hexagonal CaScAsF$_2$ in P6$_3$mc, No. 186 | r2SCAN meta-GGA | static dielectric constant: 18
cubic Mg$_6$CoO$_8$ in Fm$\bar{3}$m, No. 225 | r2SCAN+U | calculated E$_g$ (direct): 2.33 eV
trigonal AgCuSc$_2$Te$_4$ in P3m1, No. 156 | HSE06 hybrid DFT | magnetization M: 0.0 μ_B/atom
YTaIr2Sb2 in Pmn21 | Meep, on r2SCAN with the gap of HSE06 | polarization extinction ratio (PER) of the wire grid at 365 nm: 58.7 dB | wire-grid transmission for the passed polarisation at 365 nm: 57 %
Mg2NbS2F3 in P-6m2 | r2SCAN meta-GGA | bulk modulus K: 99 GPa
orthorhombic Hf$_4$Nb$_2$O$_{13}$ in Ima2, No. 46 | r2SCAN meta-GGA | ΔE$_f$: -3.4 eV atom⁻¹
B2AsP in R3m, (11-26) surface | r2SCAN+rVV10 (remark: may be polar) | specific surface energy: 2.0 J m⁻²
monoclinic Ge$_4$Si$_5$O$_{18}$ in C2, No. 5 | r2SCAN meta-GGA | ε$_∞$: 2.60 | lowest optical phonon frequency at Γ: 50 cm-1 | wavenumber of the highest vibrational mode at the Brillouin zone center with TO–LO splitting: 1198 cm-1
calcite-type magnesium carbonate | rev-vdW-DF2 | ΔE$_f$: -2.2 eV atom⁻¹; vs lab value: formation enthalpy = -1095.8 kJ/mol, or -2.2714 eV/atom (magnesite, 298.15 K)
orthorhombic Zn$_2$AlAsSe$_2$ in Cmc2$_1$, No. 36, carriers: electrons | a thermal average over PBEsol's bands (fitted to HSE06's) | electron conductivity effective mass (HSE06): 0.145 m0
cubic KBa$_3$Ta$_4$O$_{12}$ in Im$\bar{3}$m, No. 229 | r2SCAN meta-GGA | polarization contrast in reflectance at 633 nm: 0 points | average interband ε$_2$ from 800 to 2500 nm: 0.5 | mean absorption cross section per unit volume of a small sphere in water at wavelengths from 700 to 1350 nm: 53.9 μm² per μm³ | mean absorption cross section per unit volume of a small sphere in water at wavelengths from 400 to 700 nm: 6.1 μm² per μm³
Sr3FeVReO9 in No. 156 | r2SCAN meta-GGA (remark: the magnetic order is undecided) | largest site-resolved magnetic moment: 3.73 μB | magnetisation μ$_{0M}$: 0.00 T | modulus of the electron spin polarization P(E$_F$): 0.00 %
LiAgAl2S4 in I-4, (100) surface | r2SCAN+rVV10 | specific surface energy: 0.9 J m⁻²
OsAl2 in I4/mmm, temperature: 300 | Boltzmann equation in r2SCAN | direction-averaged lattice contribution to the thermal conductivity at 300 K from Boltzmann transport theory at the r2SCAN level: 23.17 W/m·K | lattice thermal conductivity along the least conductive direction at 300 K (BTE, r2SCAN): 22.80 W/m·K | ratio of maximum to minimum directional lattice thermal conductivity at 300 K from the Boltzmann transport equation with the r2SCAN functional: 1.02 | mean phonon Γ/ω (r2SCAN, 300 K): 0.8 % | off-diagonal share of the lattice thermal conductivity at 300 K from r2SCAN Boltzmann transport: 0.41 %
cubic MgAgSn in F$\bar{4}$3m, No. 216 | r2SCAN meta-GGA | energy width ΔE of the transparent range above the lowest plasmon resonance: 0.00 eV | width of the photon-energy interval showing hyperbolic behaviour: 0.00 eV | chroma C*: 31 | lightness in CIE L*a*b* colour space: 60 | a*: 2 | b* (yellowness/blueness): -31
SbTe in P-3m1 | optB86b-vdW | crystal density: 6.41 g cm⁻³ | decomposition energy (negative if stable): 2 meV atom⁻¹ | density of states at the Fermi level: 0.02 per eV per atom
trigonal YAgS$_2$ in P$\bar{3}$m1, No. 164 | r2SCAN+rVV10 | ΔE$_f$: -1.5 eV atom⁻¹
LiBO2 in Pnma | HSE06 hybrid DFT | calculated E$_g$ (direct): 7.11 eV; vs lab value: LiBO2 (P21/c): optical gap = 7.56 eV (vacuum-UV transmission cutoff)
TiNb3O in P4/nmm | DFT (PBEsol) | crystal density: 7.89 g cm⁻³ | decomposition energy (negative if stable): 134 meV atom⁻¹ | density of states at the Fermi level: 0.90 per eV per atom
rhombohedral Ga$_3$Ir$_4$As$_3$S$_6$ in R3, No. 146 | r2SCAN meta-GGA | volume per atom: 18 Å^3/atom
trigonal Li$_5$B$_4$ in P$\bar{3}$m1, No. 164, spin-orbit: if heavy | r2SCAN meta-GGA | electrical resistivity due to phonon scattering at 300 K in the direction of highest conductivity (r²SCAN plus any spin-orbit coupling correction): 10.00 μΩ-cm | r2SCAN electrical resistivity anisotropy ratio (max/min, including any SOC correction): 5.12 | Ziman resistivity ρ$_e$-ph at T = 77 K: 0.82 μΩ-cm | temperature coefficient of the phonon-limited resistivity at 300 K (r2SCAN, with any spin-orbit correction): 0.548 % per K | electron Drude lifetime τ$_D$ at T = 300 K from r2SCAN, with spin–orbit correction if any: 16.2 fs | ħω_p (r2SCAN, incl. any SOC correction): 4.70 eV
Be6SiO8 in Pmn21 | Boltzmann equation in r2SCAN | off-diagonal share of the lattice thermal conductivity at 300 K from r2SCAN Boltzmann transport: 1.44 % | ratio of maximum to minimum directional lattice thermal conductivity at 300 K from the Boltzmann transport equation with the r2SCAN functional: 1.95 | smallest principal value of the lattice thermal conductivity tensor at 300 K calculated with the r²SCAN functional: 55.3 W/m·K | mean relative phonon linewidth at 300 K (BTE, r2SCAN): 0.25 % | direction-averaged lattice contribution to the thermal conductivity at 300 K from Boltzmann transport theory at the r2SCAN level: 79.16 W/m·K
rhombohedral CdGe$_8$S in R3m, No. 160 | r2SCAN meta-GGA | crystal density: 5.14 g cm⁻³ | decomposition energy (negative if stable): 50 meV atom⁻¹ | crystal binding energy relative to isolated atoms: 3.61 eV atom⁻¹
monoclinic Bi$_4$WMoO$_{12}$ in P2$_1$, No. 4 | r2SCAN meta-GGA | volume per atom: 14 Å^3/atom
hexagonal PtTaN$_2$ in P6$_3$/mmc, No. 194 | r2SCAN meta-GGA | bulk modulus K: 247 GPa
orthorhombic Tm$_2$W$_3$O$_{12}$ in Pba2, No. 32 | PBEsol, on the structure from r2SCANh | clamped-ion dielectric permittivity within GGA-PBEsol: 3.32
hexagonal tantalum disulfide in P6$_3$/mmc, No. 194 | r2SCAN meta-GGA | bulk modulus K: 40 GPa
MgNiMnF6 in P42nm, temperature: 300 | r2SCAN+U | Γ$_{4ph}$/Γ$_{total}$ of heat-carrying phonons at 300 K (r2SCAN+U, BTE): 9.0 % | mean free path at which the normalized cumulative κ$_{ph}$ reaches 0.5 at 300 K in r²SCAN+U BTE calculations: 22.4 nm
monoclinic KInGaAlS$_4$ in C2/c, No. 15 | HSEsol | magnetization M: 0.0 μ_B/atom
Ge5S18 in P2, (100) surface | r2SCAN+rVV10 | specific surface energy: 0.4 J m⁻²
Sc4P3S in Pm-3m | r2SCAN meta-GGA | calculated VBM–CBM gap: 0.0 eV
CsGe8H in P21/m | r2SCAN meta-GGA | volume per atom: 24 Å^3/atom